Calculated properties

Within GGA-PBE, B1 KI is found to have a calculated density of 2.978 g/cc, a mean nearest-neighbor separation of 3.591 Å, a cell length a of 7.181 Å and an average of the 6 shortest interatomic distances from the I site of 3.591 Å. Experiment gives KI (Fm-3m) a density of 3.1 g/cm³ (initial density of shock specimen) and a = 7.07 Å (298 K). Within PET-OMAD-S (machine-learned potential), tetragonal IrO2 (P42/mnm, no. 136) (-1% uniaxial strain parallel to [001]) is found to have a lowest optical phonon frequency at Γ (imaginary shown as negative) of 163.6 1/cm. zinc-blende Si0.5Ge0.5 was studied in LAK (remark: doubtful: it includes the strain energy of another functional's geometry), where its enthalpy of formation equals 0.04 eV per atom. Within GLLB-SC, Ge4SSe3 (Pm) (remark: doubtful) is found to have a hole eff. mass (directional harmonic avg.) of 0.607 m0. Na3Fe2ZnF9 (P4/mmm) was studied in r²SCAN, where its total magnetic moment per atom equals 0.00 Bohr magnetons per atom. Ag3Cu2NiSn2 (Pm) (-2.25% biaxial strain in the (001) plane) was studied in GGA-PBE, where its volume per atom equals 16.6 Å^3/atom. cubic Ir3MgN (Pm-3m, no. 221) was studied in PET-OMat-S (machine-learned potential), where its Voigt–Reuss–Hill shear modulus equals 78.90 GPa, its Hill-averaged Young's modulus equals 212.5 GPa, its elastic stiffness coefficient c11 equals 351.0 GPa, its elastic stiffness coefficient c12 equals 171.2 GPa, its elastic stiffness coefficient c44 equals 72.31 GPa and its VRH Poisson's ratio equals 0.347. w-BN (P63mc) was studied in GGA-PBE, where its static ε_r equals 6.8. As measured, BN (phase not stated) has a static permittivity of 4.2 (ceramic, at 60 Hz). Within GGA-PBE, an atomically thin sheet of PbBi2Te4 is found to have a valence band maximum below the vacuum level of 5.45 eV. HfO2 (P42/nmc) was studied in GGA-PBE, where its calculated density equals 10.38 g/cc, its mean nearest-neighbor separation equals 2.064 Å, its cell length a equals 3.589 Å, its lattice parameter c equals 5.229 Å and its average of the 4 shortest interatomic distances from the Hf site equals 2.064 Å. Experimentally, HfO2 (phase not stated) has a density of 10.108 g/cm³ (X-ray diffraction). orthorhombic ordered Si0.1Ge0.9 (Imm2, no. 44) (biaxially strained by -0.5% in the (100) plane) was studied in Tersoff (force field), where its volume per atom equals 22.2 Å^3/atom. Within SevenNet-l3i5 (machine-learned potential), Ga2AlP3 (I-4m2) is found to have an elastic stiffness coefficient c44 of 53.03 GPa, a VRH Poisson's ratio of 0.281, an estimated Vickers hardness (empirical correlation) of 6.048 GPa, a polycrystalline P-wave velocity of 6.173 km s⁻¹, a S-wave velocity of the polycrystalline material of 3.407 km s⁻¹ and a Debye temperature (elastic) of 411.0 K. Within rev-vdW-DF2, rhombohedral C (R-3m, no. 166) (biaxially strained by -1.2% in the (0001) plane) is found to have a ΔE vs. the undeformed cell of 10.26 meV/atom and a mean in-plane stress σ_∥ (positive = tensile) of -15.43 GPa. tetragonal ScTaO4 (I-4m2, no. 119) was studied in GW (G₀W₀@PBE), where its theoretical minimum direct energy gap equals 4.503 eV. tetragonal ZrO2 (P42/nmc, no. 137) was studied in r²SCAN, where its electron effective mass equals 0.84 m0. Within GFN1-xTB (tight binding), zinc-blende InN is found to have a volume per atom of 17.4 Å^3/atom. In experiments on InN (P63mc), the volume is 15.39 Å³/atom (diffraction).